1. rhombohedral SrAg4Sb2 (10-10) surface (#166), 5.4 Å thick film: r2SCAN (remark: doubtful) DOS within ~0.2 eV of EF 0.455 states/eV per atom
2. PtCu2 (P-3m1), (11-20) surface, 6.7 Å film: PBEsol DOS within ~0.2 eV of EF 0.613 states/eV per atom
3. δ′-Ti2N (I41/amd), (100) surface, 6.2 Å film: PBEsol DOS within ~0.2 eV of EF 0.616 states/eV per atom
4. orthorhombic VWSi4 (010) surface (#65), 11.7 Å thick film: r2SCAN+rVV10 DOS within ~0.2 eV of EF 0.538 states/eV per atom
5. cubic LiAg2Cd (#225): PBE DOS within ~0.2 eV of EF 0.300 states/eV per atom, Fermi velocity averaged over the Fermi surface 11.87 10⁵ m/s
6. orthorhombic CrTiHfN3 (#44): optB88-vdW DOS within ~0.2 eV of EF 0.354 states/eV per atom, electron spin polarization in an energy window around EF -21.61 %, maximum local spin moment 2.272 μ_B
7. tetragonal Ta5As4 (#87): r2SCAN DOS within ~0.2 eV of EF 0.325 states/eV per atom
8. cubic MgDy (#221): PBE DOS within ~0.2 eV of EF 6.915 states/eV per atom, Fermi velocity averaged over the Fermi surface 0.503 10⁵ m/s, electron spin polarization in an energy window around EF -85.84 %, maximum local spin moment 5.543 μ_B [lab value: ordered moment = 6 μB (powder, for Dy, neutron diffraction)]